DFT results

Q: What does r2SCAN+rVV10 give for orthorhombic Na1 Pb4 Se5 (space group Immm, No. 71)?
A: The calculated band gap is 0.00 eV.

Q: What does HSE06 with spin-orbit coupling give for rhombohedral Bi2 Mg1 O6 Ti1 (space group R3, No. 146)?
A: The calculated band gap is 3.66 eV.

Task: estimate the DD-r2SCANH with spin-orbit coupling result for cubic Sb4 Se8 Si1 (space group F-43m, No. 216).
Answer: calculated band gap 1.03 eV

Q: What does DD-r2SCANH with spin-orbit coupling give for CaInO2Cl (space group C2/m)?
A: The calculated band gap is 5.90 eV.

Q: What does HSE06 give for monoclinic In1 O6 Ru1 Sr2 (space group C2/m, No. 12)?
A: The calculated band gap is 2.59 eV.

Task: estimate the HSE06 result for trigonal Cd1 Mg2 O3 (space group P-3m1, No. 164).
Answer: calculated band gap 3.70 eV

Task: estimate the HSE06 result for tetragonal Ag1 Cd1 Cu1 Si1 Te4 (space group I-4, No. 82).
Answer: calculated band gap 1.17 eV

Task: estimate the r2SCAN+rVV10 result for tetragonal Ba3 F2 In2 O5 (space group I4/mmm, No. 139).
Answer: calculated band gap 2.46 eV

Q: What does HSE06 give for rhombohedral F6 Mn1 Pd1 (space group R-3, No. 148)?
A: The calculated band gap is 3.04 eV.

In the lab, Ca2Sb2O7 (Imma) shows an optical gap of 4.5 eV (from a Tauc plot, at an unstated temperature, by diffuse reflectance, on a powder).
Q: What does HSE06 give for Ca2Sb2O7 (space group Imma)?
A: The calculated band gap is 3.78 eV.

Q: What does r2SCANh give for Bi3InO6 (space group P-1) (no spin)?
A: The calculated band gap is 3.26 eV.

As measured, MgTiO3 (R-3) has a band gap of 3.7 eV (geikielite).
Task: estimate the HSE06 result for geikielite (MgTiO3) (space group R-3, No. 148).
Answer: calculated band gap 5.31 eV

In the lab, Cu2GeSe3 (Imm2) shows a band gap of 0.8 eV.
Q: What does r2SCAN give for orthorhombic Cu2GeSe3?
A: The calculated band gap is 0.00 eV.

Q: What does HSE06 give for monoclinic ordered Al2CSe0.5S0.5 (space group Pc, No. 7)?
A: The calculated band gap is 3.36 eV.

Task: estimate the HSE06 result for triclinic Ag16 Al15 S24 Sb1 Se8 (space group P1, No. 1).
Answer: calculated band gap 2.30 eV

Q: What does HSE06 give for trigonal Bi1 Ge1 Te3 (space group P-31m, No. 162)?
A: The calculated band gap is 0.98 eV.

In experiments on Ge1 Mg2 Se4 (Pnma), the band gap is 2.02 eV (orthorhombic, single crystal).
Task: estimate the G0W0 with spin-orbit coupling result for orthorhombic Ge1 Mg2 Se4 (space group Pnma, No. 62).
Answer: calculated band gap 2.96 eV

Task: estimate the r2SCAN+rVV10 result for ZnCl2 (space group I-42d) (no spin).
Answer: calculated band gap 4.60 eV

Q: What does HSE06 give for NaNdTiO4 (space group P4/nmm) (remark: 4f levels left out)?
A: The calculated band gap is 4.30 eV.

Q: What does DD-r2SCANH with spin-orbit coupling give for rhombohedral Hf1 O6 Sr4 (space group R-3c, No. 167)?
A: The calculated band gap is 6.57 eV.

In experiments on PdTe (P63/mmc), the band gap is 0 eV (a metal, no gap).
Task: estimate the LDA result for kotulskite (PdTe) (space group P63/mmc, No. 194).
Answer: calculated band gap 0.00 eV

Task: estimate the G0W0 with spin-orbit coupling result for AgCd2AlTe4 (space group I-42m).
Answer: calculated band gap 1.81 eV

Q: What does r2SCAN give for orthorhombic In2 Te1 (space group Fmmm, No. 69)?
A: The calculated band gap is 0.00 eV.

Q: What does r2SCAN give for tetragonal Al1 Ni2 Sc2 (space group P4/mbm, No. 127)?
A: The calculated band gap is 0.00 eV.

Task: estimate the r2SCAN0 result for triclinic Al15 O48 Ru1 Y16 (space group P-1, No. 2).
Answer: calculated band gap 3.59 eV

Q: What does r2SCAN give for Zr2CdTl (space group Cmmm)?
A: The calculated band gap is 0.00 eV.

Q: What does r2SCAN give for Cu16Fe8IrSi7Se32 (space group C2)?
A: The calculated band gap is 0.29 eV.

Q: What does r2SCAN give for rhombohedral O24 P6 Ti3 W1 (space group R3, No. 146)?
A: The calculated band gap is 2.89 eV.

Q: What does an optimally tuned hybrid give for tetragonal Al2 Ca3 O6 (space group I4/mmm, No. 139)?
A: The calculated band gap is 5.48 eV.

Task: estimate the HSE06 result for cubic Ca1 Ce1 H6 Re1 (space group F-43m, No. 216).
Answer: calculated band gap 2.64 eV

Task: estimate the r2SCAN result for rhombohedral Hf4 N7 Ne1 Y4 (space group R3m, No. 160) (spin polarization neglected).
Answer: calculated band gap 0.00 eV

Q: What does r2SCAN+rVV10 give for monoclinic Bi2 Pb4 Se7 (space group C2/m, No. 12)?
A: The calculated band gap is 0.35 eV.